Calculations on rhombohedral Ru2Co5 [R-3m] with DFT (r2SCAN) yield a unit-cell parameter a of 2.585 Å, a c of 43.20 Å, a density of 9.901 g/cm³ and a mean nearest-neighbor separation of 2.511 Å. With DFT (r2SCAN), we obtain for hexagonal La2PdAs2 [P63/mmc] (P = 0.5 GPa) a unit-cell parameter a of 4.392 Å, a c of 15.11 Å, a density of 7.026 g/cm³, a mean nearest-neighbor separation of 2.874 Å, a shortest Pd–neighbor distance in the first coordination shell of 2.536 Å and a d_max from Pd to its first coordination shell of 2.536 Å. With DFT (r2SCAN), we obtain for Ti4MoGeSi2 [Imm2] a unit-cell parameter a of 3.692 Å, a lattice parameter b of 4.258 Å, a c of 15.33 Å, a density of 5.737 g/cm³ and a mean nearest-neighbor separation of 2.652 Å. Calculations on AgZrNO [P4/mmm] (at 5 GPa) with DFT (r2SCAN) yield a unit-cell parameter a of 3.309 Å, a c of 4.392 Å, a density of 7.908 g/cm³, a mean nearest-neighbor separation of 2.196 Å, a shortest N–neighbor distance in the first coordination shell of 2.196 Å and a d_max from N to its first coordination shell of 2.340 Å. Calculations on tetragonal Fe6CoPt2Ni [P4mm] (P = 7.5 GPa) with DFT (r2SCAN) yield a unit-cell parameter a of 2.734 Å, a c of 16.15 Å, a density of 11.60 g/cm³, a mean nearest-neighbor separation of 2.495 Å, a shortest Ni–neighbor distance in the first coordination shell of 2.423 Å and a d_max from Ni to its first coordination shell of 2.923 Å. With DFT (r2SCAN), we obtain for tetragonal BaMg2Au2 [I4/mmm] (+0.75% [001] uniaxial strain) a unit-cell parameter a of 4.450 Å, a c of 12.75 Å, a density of 7.626 g/cm³, a mean nearest-neighbor separation of 2.914 Å, a shortest Au–neighbor distance in the first coordination shell of 2.767 Å and a d_max from Au to its first coordination shell of 3.087 Å. Calculations on TaPd2 [Immm] with DFT (r2SCAN) yield a unit-cell parameter a of 2.876 Å, a lattice parameter b of 3.839 Å, a c of 8.443 Å, a density of 14.03 g/cm³ and a mean nearest-neighbor separation of 2.774 Å. When it is measured, a = 2.896, b = 3.79, c = 8.397 Å (diffraction, on the paper's own axes). Calculations on YGa [Cmcm] (-2% uniaxial strain along [100]) with DFT (r2SCAN) yield a unit-cell parameter a of 4.252 Å, a lattice parameter b of 10.89 Å, a c of 4.095 Å, a density of 5.558 g/cm³, a mean nearest-neighbor separation of 2.821 Å and a shortest Ga–neighbor distance in the first coordination shell of 2.607 Å. Experimentally, YGa (Cmcm) has a = 4.302, b = 10.86, c = 4.073 Å (diffraction, on the paper's own axes). With DFT (r2SCAN), we obtain for orthorhombic Ta2W3N5 [Amm2] (P = 2.5 GPa) a unit-cell parameter a of 2.883 Å, a lattice parameter b of 2.883 Å, a c of 25.04 Å, a density of 15.70 g/cm³, a mean nearest-neighbor separation of 2.196 Å and a shortest W–neighbor distance in the first coordination shell of 2.182 Å. With DFT (r2SCAN), we obtain for CaMg5As4 [P-3m1] a unit-cell parameter a of 4.301 Å, a c of 13.85 Å, a density of 3.452 g/cm³ and a mean nearest-neighbor separation of 2.694 Å. Calculations on orthorhombic Sc4P3S [Cmmm] with DFT (r2SCAN) yield a unit-cell parameter a of 7.490 Å, a lattice parameter b of 10.58 Å, a c of 3.739 Å, a density of 3.416 g/cm³ and a mean nearest-neighbor separation of 2.632 Å. With DFT (r2SCAN), we obtain for monoclinic CuAg5Sn2 [Pm] (-1% [001] uniaxial strain) a unit-cell parameter a of 5.126 Å, a lattice parameter b of 4.758 Å, a c of 5.918 Å, a density of 9.668 g/cm³, a mean nearest-neighbor separation of 2.880 Å and a shortest Ag–neighbor distance in the first coordination shell of 2.841 Å.